First-principles data

When Fe3RuN in C2 is calculated with DFT-PBE, the mean density of states in a window of roughly ±0.2 eV centred on EF is 0.892 states/eV per atom, the spin polarization near the Fermi level is -28.69 % and the maximum local spin moment is 2.306 μB.

When Mo3TiCN3 in P3m1 (+1.6% biaxial strain parallel to (0001), zero out-of-plane strain) is calculated with LAK, the mean density of states in a window of roughly ±0.2 eV centred on EF is 0.337 states/eV per atom.

We ran DFT-PBE on RuTiSr2O6 in I4/m (+1% biaxial strain parallel to (100), zero out-of-plane strain) and found that its mean density of states in a window of roughly ±0.2 eV centred on EF is 0.599 states/eV per atom, its strain energy per atom is 2.769 meV/atom and its average in-plane stress (tensile positive) is 3.857 GPa.

When RhCo in P4/mmm (under an applied pressure of 3 GPa) is calculated with RPBE, the mean density of states in a window of roughly ±0.2 eV centred on EF is 1.272 states/eV per atom, the spin polarization near the Fermi level is -30.60 % and the maximum local spin moment is 1.786 μB.

We ran optB86b-vdW on AlTi in P4/nmm and found that its mean density of states in a window of roughly ±0.2 eV centred on EF is 0.955 states/eV per atom and its average Fermi velocity is 2.968 10⁵ m/s.

We ran DFT-PBE on L12 PtFe3 in Pm-3m (uniaxial strain ∥ [001]: +2%, transverse dimensions constant) and found that its mean density of states in a window of roughly ±0.2 eV centred on EF is 1.107 states/eV per atom, its spin polarization near the Fermi level is -48.76 % and its maximum local spin moment is 2.668 μB. In experiments on unstrained PtFe3 (Pm-3m), the ordered moment is 2.7 μB (for Fe).

We ran DFT (LDA) on Sn2Ge5C in P3m1 and found that its mean density of states in a window of roughly ±0.2 eV centred on EF is 0.218 states/eV per atom.

We ran PW91 on GaInNAs in P3m1 (uniaxial strain ∥ [11-20]: +2.4%, transverse dimensions constant) and found that its mean density of states in a window of roughly ±0.2 eV centred on EF is 0.121 states/eV per atom.